DFT results

formula, space group, system, experimental value, functional, remark, result
InScYN3, "Imm2, no. 44", -, -, DFT-HSE06, -, theoretical band gap 2.3 eV
BiCoZr, "F-43m, no. 216", -, -, PET-OMat-S (machine-learned potential), -, volume 20 Å³/atom
Ga3AsP2, Cmc21, -, -, MACE-MPA-0+D3(BJ) (machine-learned potential), -, formation energy -0.4 eV/atom
rock-salt RbCl, -, "(001) surface, t_film = 6.5 Å", "RbCl (Fm-3m): electron affinity 0.5 eV (film, photoelectric yield with synchrotron radiation)", PBE+D3(BJ), -, electron affinity 1.2 eV
ZnSiO3, "R32, no. 155", -, ZnSiO3 (phase not stated): formation enthalpy -1260 kJ/mol (298 K), DFT-PBEsol, -, formation energy -2.1 eV/atom
GeSb2Te4, R3m, "sheet, 1 layer", -, optB88-vdW, -, theoretical band gap 0.4 eV
ordered YCI0.5Br0.5, -, "substitutional selenium on the bromine site in a sheet, substitution level 1/4", -, DFT (LDA), -, substitution energy 1.4 eV
MoSi3C4, "P3m1, no. 156", "(11-20) surface, t_film = 6.2 Å", -, rev-vdW-DF2, -, electron affinity 5.0 eV
ordered Mg0.75Zn0.25Sn0.5Si0.5O3, "R3, no. 146", -, -, MACE-MPA-0+D3(BJ) (machine-learned potential), -, volume 10 Å³/atom
AlZnV2, "P4/mmm, no. 123", "(110) surface, t_film = 5.5 Å", -, DFT-PBEsol, -, density of states within about 0.2 eV of the Fermi level 1.098 states/eV per atom
ordered In0.5Al0.5P, "P1, no. 1", "substitutional lead on the aluminum site (site 4 of 4), substitution level 1/8", -, PBE+D3(BJ), doubtful: it includes the strain energy of another functional's geometry, substitution energy 2.5 eV
Bi2O2Se, "I4/mmm, no. 139", "substitutional nitrogen on the oxygen site, substitution level 1/10", -, DFT-HSE06, -, theoretical widest gap near the Fermi level 1.164 eV; theoretical gap between filled and empty levels 0.000 eV; net spin moment of the cell 1 μB; largest spin moment on one atom 0.182 μB
Sr2H3I, P-3m1, "Se substituting for I, 1 in 4", -, DFT-PBE, -, lattice constant a 4.238 Å; lattice constant c 7.515 Å; mean distance from the doped site to its 20 nearest neighbours 3.738 Å; change in volume per atom -3.116 %
gray antimony (Sb), -, "neutral carbon at an interstitial site, relative to the pure elements, supercell of 32 atoms", -, DFT-PBE, -, formation energy 3.5 eV
V2MnK2O7, "P-421m, no. 113", "neutral potassium vacancy, 24 atoms per supercell", -, DFT-HSE06, doubtful, theoretical widest gap near the Fermi level 1.666 eV
ordered CdTe0.25S0.75, "P-43m, no. 215", -, -, DFT-PBE, -, highest zone-centre vibration of the computed cell 248.4 cm⁻¹; energy of mixing from CdTe and CdS in the F-43m structure 30.52 meV/atom
CaSi, -, "slab cut parallel to the (001) plane, ca. 8 Å thick", -, DFT-PBE, -, density of states within about 0.2 eV of the Fermi level 0.494 states/eV per atom
wurtzite MgO, "P63mc, no. 186", -, MgO (Fm-3m): band gap 7.8 eV (direct), HSE06+D3(BJ), -, theoretical band gap 5.1 eV
InAlNSb, P3m1, "neutral Sb vacancy, 36-atom cell", -, DFT (LDA), -, density of states within about 0.4 eV of the Fermi level 0.207 states/eV per atom
Mg3ZnO4, Pm-3m, "N substituting for O (next to 4 Mg and 2 Zn), 12.5% N", -, DFT-HSE06, -, theoretical widest gap near the Fermi level 1.955 eV; theoretical gap between filled and empty levels 0.000 eV; net spin moment of the cell 0.994 μB; largest spin moment on one atom 0.448 μB
MoNbZr2C4, "C2/m, no. 12", "(010) surface, t_film = 4.8 Å", -, DFT-r2SCAN, -, work function 3.6 eV
BaGeF6, "R-3m, no. 166", "substitutional boron on the germanium site, +1.6% (0001) epitaxial strain, dopant fraction 1/4", -, DFT-PBE, -, lattice constant c 7.201 Å; mean distance from the doped site to its 6 nearest neighbours 1.914 Å; change in volume per atom 0.333 %
Ga3PAs2, Imm2, "(010) surface, 17.8 Å film", -, HSE06@PBE, -, theoretical band gap 1.5 eV
anti-Ruddlesden-Popper Ca4P2O, -, "substitutional chlorine on the oxygen site, substitution level 1/5", -, DFT-PBE, -, substitution energy 5.0 eV